Computed values

* KLaZr2O6 (Pmm2), at p = 6 GPa: HSE06@PBE calculated band gap E_g 5.15 eV
* ordered Si0.5Ge0.5 (P21/m), +2.4% biaxial strain parallel to (001), zero out-of-plane strain: B3LYP calculated band gap E_g 1.47 eV [expt.: Si0.5Ge0.5 (alloy, amorphous): optical gap 1.45 eV (film, hydrogenated a-Si,Ge:H, about 50 at.% Ge, glow discharge, Tauc plot)]
* Ga2NP (P3m1), -1.5% (0001) biaxial strain: LDA calculated band gap E_g 0.00 eV
* ilmenite-type lithium metatantalate: HSE06@PBE calculated band gap E_g 6.22 eV [expt.: LiTaO3 (R3c): band gap 4.71 eV (UV absorption edge)]
* CdZnO2 (R3m): SCAN calculated band gap E_g 0.27 eV
* TiVFe2 (P4/mmm): r2SCAN (remark: doubtful) calculated band gap E_g 0.00 eV
* Li16TaNbP8O (R3), +1.5% (0001) biaxial strain: PBEsol (remark: doubtful: the k-points may have missed a band edge, or a crossing of bands) calculated band gap E_g 1.79 eV
* GaAlO3 (R3c), +2.4% strain along [0001], no Poisson relaxation: PBE0@PBE calculated band gap E_g 6.17 eV [expt.: GaAlO3 (alloy, R-3c): band gap 6.45 eV (film, XPS energy-loss onset)]
* fluorite-type stannic oxide: LDA (VWN) (remark: doubtful: the gap is so narrow that the bands may be crossed or inverted) calculated band gap E_g 0.12 eV [expt.: SnO2 (P42/mnm): band gap 3.5 eV (n-type electrode)]
* RbAuTe2 (P63/mmc): HSEsol calculated band gap E_g 0.00 eV
* TiMoSSe3 (P3m1), -3% (0001) biaxial strain: LDA calculated band gap E_g 0.00 eV
* tungstic oxide (WO3) (Pm-3m), +1% (001) biaxial strain: GW (G0W0@PBE) calculated band gap E_g 0.78 eV [expt.: WO3 (P21/c): band gap 2.6 eV (n-type)]
* YGaAl2N4 (Pmmm), at the lattice parameters of YScAl2N4: HSE03 calculated band gap E_g 2.42 eV
* cubic caesium cadmium chloride: r2SCAN calculated band gap E_g 2.45 eV [expt.: CsCdCl3 (P63/mmc): optical gap 4.75 eV (optical absorption)]
* wurtzite carborundum, under uniaxial strain of -1% in the [0001] direction: HSE06@PBE calculated band gap E_g 3.29 eV [expt.: unstrained SiC (2H, P63mc): band gap 3.3 eV (indirect)]
* β-Zn2V2O7 (C2/m): SCAN calculated band gap E_g 2.50 eV
* Cd3PbSe4 (Amm2): AM05 calculated band gap E_g 0.22 eV
* LiNiAl2 (Fm-3m): r2SCAN calculated band gap E_g 0.00 eV
* LaYO3 (P-3m1), +1% biaxial strain in the (10-10) plane: PW91 calculated band gap E_g 3.98 eV
* HfSn2SiO8 (Cmmm), +3% biaxial strain parallel to (001), zero out-of-plane strain: HSE06@PBE calculated band gap E_g 3.51 eV
* scandium orthotantalate (ScTaO4) (I-4m2): GW (G0W0@PBE) calculated band gap E_g 4.26 eV
* SnPtS4 (P3m1): PBE+D3(BJ) calculated band gap E_g 0.71 eV
* TaWCo4 (P-6m2): r2SCAN calculated band gap E_g 0.00 eV
* BCT-zinc(II) oxide: HSE06@PBE calculated band gap E_g 2.55 eV [expt.: ZnO (P63mc): band gap 3.37 eV (powder, 10 K, photoluminescence)]